- rutile GeO2 (P42/mnm), +2% uniaxial strain along [001]: rigid-ion Morse (force field) (remark: without LO-TO splitting) highest Γ-point phonon frequency 969 cm-1; vs expt.: unstrained GeO2 (rutile-type, P42/mnm): highest zone-centre phonon 873 cm⁻¹ (300 K, micro-Raman spectroscopy)
- Lu2In3Ga3 (Pmm2): PET-OMAD-S (machine-learned potential) lowest optical-branch frequency at the BZ center (negative for an imaginary mode) 53.53 cm-1
- FeNiO4, sheet: PBEsol net spin moment 0.3 μ_B/atom
- NaPb₂S₆I (Fm-3m): PBE theoretical density 4.956 g/cc, average nearest-neighbor distance 2.690 angstrom, unit cell dimension a 10.05 angstrom, average first-shell bond length around the S site 2.462 angstrom
- Mn₂AsBr (P3m1): LDA (remark: doubtful: it relaxed to a cell whose proportions differ from the given one's by over 8%) atomic volume 18 Å^3/atom
- LiBr₂F (P4/mmm): revTPSS atomic volume 22 Å^3/atom
- BiSbSe₂Te, nanosheet, +2.25% in-plane biaxial strain: PBEsol (remark: without LO-TO splitting) highest Γ-point phonon frequency 177 cm-1
- BaSrZr₂O₆ (I-42m): PBEsol electron effective mass m* 0.72 mₑ